Simulation summary

## trirutile MgO6Sb2
PBEsol+D3(BJ) results
calculated VBM–CBM gap: 1.42 eV
measured: optical gap = 4.3 eV (powder, optical)

## ordered PtSi0.25Ge0.75 (Pm, No. 6), ε_biax = +2% in the (001) plane
LAK results
electronic density of states near the Fermi level (within about 0.2 eV): 0.232 states/eV per atom